DFT results

compound & symmetry & system & functional & remark & result & measured \\
\hline
germanium nitride & P31c & under uniaxial strain of +2.4% in the [11$\bar{2}$0] direction & MACE-MPA-0+D3(BJ) (machine-learned potential) & - & mean atomic volume 12.7 Å³/atom & - \\
Cs2GeF2Cl4 & I4/mmm & - & GGA-PBEsol & - & average high-frequency dielectric constant 2.619; directionally averaged long-wavelength refractive index 1.618; birefringence (n$_{e}$ − n$_{o}$) -0.065 & - \\
AlTlCl$_{2}$F$_{4}$ & C2/m & - & r²SCAN & - & calculated lowest direct bandgap 2.062 eV & - \\
Ba$_{3}$S$_{2}$Te & P$\bar{3}$m1 & - & GGA-PBEsol & - & wavenumber of the lowest-lying optical phonon at the Brillouin zone centre (negative if imaginary) 60.00 cm⁻¹; average high-frequency dielectric constant 5.602; directionally averaged long-wavelength refractive index 2.367 & - \\
skippenite (Bi2Se2Te) & R-3m & - & rev-vdW-DF2 & - & wavenumber of the lowest-lying optical phonon at the Brillouin zone centre (negative if imaginary) 42.85 cm⁻¹; κ$_{l}$,avg (300 K) 1.775 W/mK; 300 K lattice thermal conductivity (LTC) transverse to the c axis 2.183 W/mK; κ$_{L}$,c(300 K) 0.959 W/mK; directionally averaged lattice thermal conductivity at room temperature without isotope scattering 1.784 W/mK & thermal conductivity 1.45 W/(m K) (n-type), thermal conductivity 1.45 W/(m K) (total, n-type), thermal conductivity 1.45 W/(m K) (n-type, conductivity 8.3e4 S/m) \\
Al$_{3}$InBN$_{5}$ & R3m & - & PET-OMat-S (machine-learned potential) & - & second-order elastic constant C$_{11}$ 83.54 GPa; second-order elastic constant C$_{12}$ 348.6 GPa; second-order elastic constant C$_{13}$ 80.30 GPa; second-order elastic constant C$_{33}$ 471.4 GPa; second-order elastic constant C$_{44}$ 63.64 GPa & - \\
strontium metavanadate & C2/m & - & HSE06+BSE & - & lowest direct exciton binding energy 1.313 eV; lowest bright exciton energy 3.361 eV; refractive index at λ = 589 nm from the Bethe–Salpeter equation 2.337 & - \\
CuZn & P$\bar{6}$m2 & - & PBEsol+SOC & - & density of states N(E) averaged over approximately E$_{F}$ ± 0.2 eV 0.302 states/eV per atom & - \\
BaSrScNbO6 & Cm & - & evGW@r²SCAN & - & calculated lowest direct bandgap 5.316 eV & - \\
RhPt$_{5}$ & P$\bar{6}$2m & - & PET-OMat-S (machine-learned potential) & - & bulk modulus B 230 GPa & - \\
SrAg2GaGe & Imm2 & - & HISS & - & mean atomic volume 22.0 Å³/atom & - \\
potassium nitrite & Cm & - & HSE & - & mean atomic volume 19.0 Å³/atom & volume 18.41 Å³/atom (diffraction) \\
cesium rubidium lithium antimonide Cs3Rb2LiSb2 & R-3m, no. 166 & - & r²SCAN & - & density ρ 3.847 g cm⁻³; mean nearest-neighbor separation 3.387 Å; unit-cell edge length a 6.389 Å; unit-cell edge length c 30.04 Å; mean Li-site bond distance (CN = 2) 2.639 Å & - \\
Zn$_{5}$MgS$_{2}$Te$_{4}$ & Cm & - & PBEsol+U & doubtful: it includes the strain energy of another functional's geometry & formation energy referenced to the Imm2 phases of Zn$_{3}$STe$_{2}$ and Mg$_{3}$STe$_{2}$ -8.267 meV atom⁻¹ & - \\
Y$_{2}$GeMoO$_{8}$ & I$\bar{4}$ & - & HSE06+BSE & - & lowest direct exciton binding energy 1.091 eV; lowest bright exciton energy 3.078 eV; refractive index at λ = 589 nm from the Bethe–Salpeter equation 2.130 & - \\
MgSbO3 & R-3 & - & r²SCAN & - & electron effective mass 0.71 m₀ & - \\
Pt$_{4}$LaCa & F$\bar{4}$3m & - & HSE03 & - & calculated band gap 0.00 eV & - \\
Mn$_{2}$GeSe$_{4}$ & I$\bar{4}$2m & - & GGA-PBEsol & - & bulk modulus B 28 GPa & - \\
Ti$_{4}$O & Pm$\bar{3}$m & - & r²SCAN & - & density of states N(E) averaged over approximately E$_{F}$ ± 0.2 eV 0.717 states/eV per atom; directionally averaged bare plasma frequency 3.958 eV; directionally averaged resistivity–mean free path product 11.36 10⁻¹⁶ Ω m² & - \\
Hf2Sn2O & P-3m1 & - & HISS & - & density of states N(E) averaged over approximately E$_{F}$ ± 0.2 eV 0.399 states/eV per atom & - \\
GaScYN$_{3}$ & P3m1 & under uniaxial strain of +0.5% in the [1$\bar{1}$00] direction & LDA & - & mean atomic volume 11.3 Å³/atom & - \\
TaTi$_{3}$CN$_{3}$ & P4/mmm & - & optB88-vdW & doubtful: it includes the strain energy of another functional's geometry & formation energy from the elements -1.59 eV/atom & - \\
Al$_{2}$ZnCuLa & I$\bar{4}$m2 & - & PET-MAD-S 1.6 (machine-learned potential) & - & mean atomic volume 19.1 Å³/atom & - \\
silica & Ibam & -3.6% (010) biaxial strain & HSE & - & calculated lowest direct bandgap 7.798 eV & unstrained SiO2 (P42/mnm): optical gap 8.75 eV (single crystal, 290 K, optical absorption threshold) \\